Calculated properties

At the N12-SX level, Ca3 F2 Sn1 (Cmcm) shows a calculated bandgap energy of 1.32 eV.
At the PBEsol+DMFT level, Ti4FeC2N3 (R3m) shows a largest long-lived d-shell local moment in the paramagnetic state of 0.065 μ_B, a largest instantaneous d-electron local moment of 1.481 μ_B and a m*/m_band of 1.129.
At the r2SCAN+rVV10 level, Pt3 S2 Se2 Te2 (P3m1) (+3% uniaxial strain along [11-20]) shows a mean atomic volume of 21.4 Å³/atom.
At the PET-OMat-S (machine-learned potential) level, Ag2 Al1 Ti1 (Fm-3m) (remark: without LO-TO splitting) shows a highest-frequency Γ mode without LO–TO splitting of 222 cm^-1.
At the PBEsol+DMFT level, TaNbB4 (P6/mmm) shows a calculated bandgap energy of 0.00 eV.
According to PBEsol, CrCo3Sb4 (P-3m1) (spins up-up-down) has a total magnetic moment per atom of 0.14 μB/atom.
At the r2SCAN level, trigonal barium silicide (+0.75% biaxial strain in the (11-20) plane) shows a relative change in the (11-20) interplanar spacing of -0.362 %.
At the r2SCAN level, Co3 Ni3 Ru2 Ta2 Ti2 (R3m) shows a mean atomic volume of 13.0 Å³/atom.
At the PET-OMAD-S (machine-learned potential) level, Au1 Pb2 Pt1 (Pmma) shows a Hill-averaged shear modulus GH of 17.50 GPa, an E_VRH of 48.03 GPa, an energy difference ΔE with respect to the P-3m1 phase of 5.40 meV/atom, a polycrystalline Poisson's ratio ν (Hill average) of 0.372, an aggregate compressional wave velocity VP of 2.429 km s⁻¹ and a transverse wave speed cT in a polycrystalline solid of 1.096 km s⁻¹.
According to HSE12s, Cu2 Pt6 Zn1 (Fmmm) has a mean atomic volume of 14.2 Å³/atom.
As measured, TiPd3 (Pm-3m) has a volume of 13.94 Å³/atom (diffraction). According to PBEsol, L12 TiPd3 (Pm-3m) has a mean atomic volume of 14.4 Å³/atom.
At the HSE06+D3 level, ordered Ga0.75Al0.25Se0.5S0.5 (P3m1) (-1.2% uniaxial strain along [1-100]) shows a mean atomic volume of 23.4 Å³/atom.
According to LDA, Ge1 Pt1 S2 Te2 (P-3m1) (remark: doubtful: it includes the strain energy of another functional's geometry) has a formation enthalpy of -0.31 eV per atom.
According to TPSS, InBi (indium monobismuthide) (P-6m2) has a density of states within about 0.2 eV of the Fermi energy of 0.548 states/eV per atom and a ⟨vF⟩ of 9.589 10⁵ m/s.
According to WC, alpha-caesium tetraiodocadmate has a calculated bandgap energy of 2.77 eV.
At the EAM (force field) level, L10 NiPt (P4/mmm) (+2.4% biaxial strain in the (100) plane, other dimensions held) shows a total energy per atom referenced to zero strain of 19.98 meV/atom and a mean biaxial stress (tension positive) of 10.09 GPa.
At the PBEsol level, Cu2 Ni7 (P-62m) shows a single-crystal elastic constant C13 of 120.9 GPa, a single-crystal elastic constant C33 of 388.7 GPa, a single-crystal elastic constant C44 of 36.68 GPa, a highest spin magnetic moment among all atomic sites of 0.696 μ_B, a polycrystalline Poisson's ratio ν (Hill average) of 0.360 and an aggregate compressional wave velocity VP of 5.654 km s⁻¹.
At the PBEsol level, RbCr5S8 (C2/m) shows a total magnetic moment per atom of 1.07 μB/atom.
According to GLLB-SC, Ag1 Au1 S4 Si1 Zn1 (I-4) (+2% biaxial strain in the (001) plane) has a calculated bandgap energy of 1.81 eV.
At the GLLB-SC level, Cd2 S2 Se1 Zn1 (Imm2) shows a CBM effective mass of 0.15 m₀.
Experiment gives ZnTe (F-43m) a volume of 28.22 Å³/atom (diffraction). At the LDA level, rock-salt ZnTe (Fm-3m) shows a mean atomic volume of 21.8 Å³/atom.
As measured, unstrained YbAsO4 (I41/amd) has a = 6.971, c = 6.24 Å (diffraction). According to HSE06, YbAsO4 (ytterbium orthoarsenate) (I4_1/amd) (+1.5% uniaxial strain along [001]) has an a-axis lattice constant of 6.919 Å, a unit-cell parameter c of 6.315 Å, a ρ of 6.855 g/cm^3, an avg. NN distance rNN of 1.782 Å, a shortest center-to-vertex distance in the Yb coordination polyhedron of 2.239 Å and a d_max from Yb to its first coordination shell of 2.401 Å.
According to SevenNet-0 (machine-learned potential), Ca5 Cr1 Ni2 O8 (P4/mmm) has a single-crystal elastic constant C44 of 55.28 GPa, a polycrystalline Poisson's ratio ν (Hill average) of 0.300, an aggregate compressional wave velocity VP of 7.114 km s⁻¹, a transverse wave speed cT in a polycrystalline solid of 3.802 km s⁻¹ and a Debye temperature ΘD from the average sound velocity of 544.4 K.
At the PET-OMat-S (machine-learned potential) level, Cr1 Fe3 Nb2 (P6_3/mmc) (+2.4% uniaxial strain along [0001]) shows a total energy per atom referenced to zero strain of 4.258 meV/atom and a uniaxial stress (tension positive) of 4.097 GPa.
According to PBEsol, Al1 Cu1 F4 (P-43m) (remark: doubtful: the cell is unstable against strain in DFT) has a single-crystal elastic constant C11 of 63.08 GPa, a single-crystal elastic constant C12 of 59.23 GPa and a single-crystal elastic constant C44 of -51.58 GPa.
At the MACE-MPA-0 (machine-learned potential) level, Ag1 Au3 Pd4 V4 (C2) (+0.5% biaxial strain in the (001) plane) shows a total energy per atom referenced to zero strain of 0.302 meV/atom and a mean biaxial stress (tension positive) of 0.612 GPa.
According to TASK, Ag1 F1 Ra1 S1 (P4/nmm) (+3% uniaxial strain along [001]) has a harmonic mean of the directional hole effective masses of 1.046 m₀.
In experiments on Al2 C6 Cl10 N2 S4 (P-1), a = 7.202, b = 7.229, c = 11.284 Å (293 K, X-ray diffraction, on the paper's own axes). At the HSE06+D3 level, Al2 C6 Cl10 N2 S4 (P-1) (at 1.5 GPa) shows an a-axis lattice constant of 6.801 Å, a unit-cell parameter b of 7.067 Å, a unit-cell parameter c of 11.28 Å, a ρ of 2.147 g/cm^3, an avg. NN distance rNN of 1.753 Å and a shortest center-to-vertex distance in the Cl coordination polyhedron of 1.675 Å.
According to PBEsol, Co1 Fe4 In2 (R-3m) (-0.75% uniaxial strain along [0001]) has a calculated bandgap energy of 0.00 eV.
According to r2SCAN-L, Sc4PdAg2Ga (R-3m) has a mean atomic volume of 19.2 Å³/atom.
According to rev-vdW-DF2, TeSeO4 (P-1) (remark: doubtful) has a CBM effective mass of 1.66 m₀.
At the MACE-MPA-0 (machine-learned potential) level, HfCrAl6 (P4/mmm) shows a mean atomic volume of 15.7 Å³/atom.